First-principles data

Formula & Symmetry & Functional & Remark & Highest optical phonon frequency at Γ [cm-1] & experimental value \\
\hline
monoclinic lanthanum orthovanadate & P2$_1$/c, No. 14 & MS2 & without LO-TO splitting & 893 & highest zone-centre phonon = 881 cm⁻¹ (monazite, infrared) \\
monoclinic sodium iridate & C2/m, No. 12 & B3LYP & without LO-TO splitting & 571 & - \\
rock salt cadmium(II) oxide & - & r²SCAN & without LO-TO splitting & 264 & highest zone-centre phonon = 262 cm⁻¹ (rocksalt, infrared measurements) \\
calomel (dimercury dichloride) & - & r2SCAN+D3 & without LO-TO splitting & 268 & highest zone-centre phonon = 270 cm⁻¹ (A1g symmetric Hg-Cl stretch, Raman) \\
rock salt strontium monoselenide & Fm-3m, No. 225 & PET-OMat, harmonic, on a structure that the potential relaxed and DFT didn't & without LO-TO splitting & 127 & zone-centre TO phonon = 141 cm⁻¹ \\
rock-salt KCl & Fm-3m & vdW-DF-cx & without LO-TO splitting & 139 & highest zone-centre phonon = 145.4 cm⁻¹ \\
rutile-type ruthenium oxide & - & rVV10 & without LO-TO splitting & 678 & highest zone-centre phonon = 716 cm⁻¹ (rutile, single crystal, B2g, highest of Raman-active modes only, Raman scattering) \\
skutterudite cobalt triarsenide & - & BEEF-vdW & without LO-TO splitting & 297 & - \\